DFT results

crystal  symmetry  system  theory  remark  volume [Å³ per atom]  experiment
Zr2SeS  P-3m1  -  r²SCAN+rVV10  -  18.7  -
MgMnSe2  P4/mmm  -  MACE-MPA-0 (machine-learned potential)  not the ground state  20.6  -
BaCaCu4O6  Pmm2  -  r2SCAN  -  13.6  -
AgAu3In  C2/c  -  r2SCAN  -  18.2  -
Pd2MnGa  Fm-3m  -  r²SCAN-L  -  14.8  -
UNi4Zn  F-43m  -  r²SCAN+SOC  -  13.1  -
CaCuO2  Pmmn  -  r2SCAN  -  11.6  -
In8AlGaP6Sb4  C2  -  r2SCAN  -  28.1  -
gallium(III) oxide (Ga2O3)  P63/mmc  -  LDA+U  -  10.0  Ga2O3 (C2/m): volume 10.44 Å³/atom (273 K, diffraction)
MoZn  I4/mmm  -2% biaxial strain in the (100) plane  r²SCAN+rVV10  -  14.3  -
CuAu5Ga2Bi2  P3m1  -  PET-OMat-S (machine-learned potential)  -  22.9  -
BZO (BaZrO3)  I4/mcm  -  rigid-ion Morse (force field)  doubtful  14.8  BaZrO3 (Pm-3m): volume 14.73 Å³/atom (diffraction)
Na2LiCa6N3Se3  C2/m  -1.5% biaxial strain in the (100) plane  PBEsol  -  19.0  -
TiFeO3  Pm-3m  -  r2SCAN  doubtful  10.2  TiFeO3 (R-3): volume 10.53 Å³/atom (diffraction)
Ba6Zn2HgIn3  Immm  -  HSE06  -  37.6  -
MgGeIn2O5  P3m1  -  LDA  -  12.1  -
Zn6GaAl  Amm2  -  PBEsol  -  14.8  -
EuLiTeF  P4/nmm  -  SevenNet-l3i5 (machine-learned potential)  -  22.2  -
C4H12Br4FeP  F-43m  -  SevenNet-l3i5+D3(BJ) (machine-learned potential)  -  14.5  -
AuSnSb  P3m1  -  SevenNet-l3i5 (machine-learned potential)  -  25.9  -
FeCo5Zn2  I4/mmm  -  r2SCAN  -  11.6  -
Co3Fe  P63/mmc  -  PET-OMat-S (machine-learned potential)  -  11.0  -
SrPt2As  I-42d  -  PET-OMat-S (machine-learned potential)  -  27.0  -
Ca6SnSiO2  P4/mmm  -  r2SCAN  -  21.7  -
Sr2Ca2SiGe  Imma  -1.5% biaxial strain in the (001) plane  r2SCAN  -  31.0  -
BaAg2ZnPb  Imm2  -  PET-MAD-S 1.6 (machine-learned potential)  -  25.9  -
YLu3Cu4C4  Pmm2  -  r²SCAN+D3(BJ)  -  14.8  -
YMn2Co2  I4/mmm  -  MACE-MPA-0 (machine-learned potential)  -  15.5  -
Ni3Bi  I4/mmm  -  LDA  -  12.9  -
HfPd8  I4/mmm  -  SevenNet-0 (machine-learned potential)  -  15.8  -
TaPb2  Fddd  +2% uniaxial strain along [010]  PET-OMat-S (machine-learned potential)  -  24.9  -
KLuO2  P63/mmc  at 10 GPa  MACE-MPA-0 (machine-learned potential)  -  14.1  -